Task: estimate the PBE result for Bi at the Ta position in a sheet of TaS2 (under +4% of biaxial strain in its plane, 1 in 12).
Answer: lattice parameter a 3.475 Å, thickness between the outermost atoms 3.145 Å, average distance from the dopant site to its 6 nearest neighbors 2.809 Å and relative change in area per atom 0.000 %

Q: What does PBEsol give for Zn at the Si position (next to 1 Co, 3 Ni and 3 Pt) in rhombohedral CoPt2NiSi2 (R3m, no. 160) (12.5% Zn)?
A: The DOS within ~0.4 eV of EF is 0.598 states/eV per atom.

Experiment gives V3S4 (P63/m) a volume of 16.91 Å³/atom (170 K, diffraction).
Task: estimate the r2SCAN result for V3S4 (P63/m).
Answer: cell volume per atom 16.5 A^3/atom

Q: What does MACE-MPA-0 (machine-learned potential) give for a two-dimensional (2D) nanosheet of Ge4SeS3?
A: The enthalpy of formation is -0.23 eV atom⁻¹.